Relaxed structures from a DFT study of interstitial Si in Dy2O3 (Ia-3)

They can include metastable forms and reference structures, such as a clean host or a free molecule. Learned potentials proposed many of the starting structures, and made any amorphous part.

A periodic cell (Dy32O48Si, charge +2), relaxed in r2SCAN with forces of up to 0.24 eV/Å left:
81
Lattice="0 0 -10.5989 0 10.5989 0 10.5989 0 0" pbc="T T T"
Dy 0.009 5.33 -10.593
Dy 7.916 2.268 -10.533
Dy 0.015 10.539 -10.527
O 3.816 1.368 -9.568
O 1.46 6.723 -9.621
O 6.804 3.911 -9.545
O 9.059 9.215 -9.525
O 1.075 3.82 -9.303
O 3.979 4.261 -9.18
O 6.365 6.789 -9.248
O 4.273 9.107 -9.239
O 6.674 1.005 -9.082
O 9.544 1.465 -9.06
O 9.231 6.333 -9.104
O 1.378 9.536 -9.056
Dy 5.281 2.647 -8.329
Dy 0.003 7.915 -8.316
Dy 2.462 5.416 -8.092
Dy 7.618 5.297 -7.963
Dy 8.273 10.522 -7.984
Dy 3.018 10.591 -7.96
Dy 0.156 2.733 -7.655
Dy 5.347 7.976 -7.633
O 9.235 4.193 -6.77
O 3.987 6.408 -6.821
O 1.4 1.026 -6.746
O 4.293 1.494 -6.683
O 6.261 3.837 -6.713
O 1.079 6.849 -6.693
O 9.512 9.077 -6.695
O 6.689 9.564 -6.746
O 1.822 4.058 -6.623
O 6.818 6.662 -6.356
O 3.803 9.226 -6.359
O 9.418 1.526 -5.729
Dy 2.74 2.424 -5.417
Dy 0.139 5.324 -5.428
Dy 0.129 10.272 -5.359
Dy 7.694 3.001 -5.323
Dy 5.279 5.347 -5.314
Dy 2.717 7.593 -5.304
Dy 7.94 8.233 -5.265
Dy 5.252 10.558 -5.269
Si 10.489 2.512 -4.816
O 6.722 1.354 -4.278
O 3.824 3.953 -4.252
O 9.156 6.532 -4.281
O 1.586 9.172 -4.186
O 4.276 6.804 -3.921
O 6.366 9.097 -3.914
O 3.813 1.09 -3.821
O 0.702 1.412 -3.818
O 9.457 3.414 -3.817
O 6.672 4.244 -3.826
O 1.399 6.297 -3.849
O 9.277 9.445 -3.806
Dy 5.26 2.627 -2.979
Dy 0.026 7.864 -2.96
Dy 7.652 10.593 -2.663
Dy 3.003 5.301 -2.642
Dy 8.281 5.269 -2.631
Dy 2.313 10.568 -2.595
Dy 5.313 7.95 -2.306
Dy 10.571 2.604 -1.96
O 1.382 4.257 -1.487
O 6.707 6.334 -1.542
O 3.927 9.567 -1.514
O 6.361 1.488 -1.381
O 4.272 3.808 -1.394
O 9.537 6.762 -1.388
O 9.204 0.979 -1.343
O 1.032 9.085 -1.341
O 6.813 9.228 -1.064
O 1.503 1.335 -0.976
O 9.081 3.915 -0.985
O 3.83 6.675 -1.034
Dy 2.706 3.001 -0.01
Dy 5.348 5.29 -0.039
Dy 7.944 7.598 -0.022
Dy 2.674 8.294 -0.006
Dy 5.31 10.592 -0.018
